DFT results

Formula  Symmetry  System  Method  Remark  Result  measured
Al4GaP5  #44  -  GFN1-xTB (tight binding)  -  B_0 67 GPa  -
CoNiSi2  P4/mmm  on the lattice of CoPtSi2  PBE  -  electronic DOS in a window of about ±0.2 eV centered on the Fermi energy 0.642 states/eV per atom; average electron speed at the Fermi level 3.731 10⁵ m/s; electron spin polarization in an energy window around E_F -38.18 %; maximum local spin moment 0.487 μ_B  -
InGaTe2  I222  -4.5% biaxial strain in the (001) plane  r²SCAN  -  strain energy per atom 22.25 meV per atom; average in-plane normal stress (+ tensile, − compressive) -2.638 GPa  -
YGaN2  #156  -  PET-OMAD-S (machine-learned potential)  without LO-TO splitting  top zone-centre optical mode 623 1/cm  -
S  #152  +1.5% equibiaxial strain in (0001)  r2SCAN+D4  -  theoretical lowest direct band-gap energy E_dir 2.671 eV  -
rock-salt MgS  #225  +1.5% equibiaxial strain in (111)  PET-OMat-S (machine-learned potential)  -  average volume per atom 18.2 Å³ per atom  unstrained MgS (Fm-3m): volume = 17.61 Å³/atom (diffraction)
paraguanajuatite (Bi2Se3)  -  -  revPBE+D3(BJ)  -  theoretical lowest direct band-gap energy E_dir 0.147 eV  band gap = 0.27 eV (tetradymite, 298 K)
AlRu2Nb  #123  +2.25% shear deformation between [110] and [001]  LDA (VWN)  -  electronic DOS in a window of about ±0.2 eV centered on the Fermi energy 0.310 states/eV per atom; average electron speed at the Fermi level 4.478 10⁵ m/s  -
BaSrTi2O6  Amm2  -  WC  -  average volume per atom 12.3 Å³ per atom  -
KFeSe2  C2/c  -0.75% biaxial strain in the (001) plane  LDA  doubtful  CBM effective mass 2.01 m0  -
Al3InMg2O8  #166  -  PBE  -  CBM effective mass 0.35 m0  -
BeCdSeTe  #156  -  HSE06@PBE  -  theoretical VBM–CBM gap 1.01 eV  -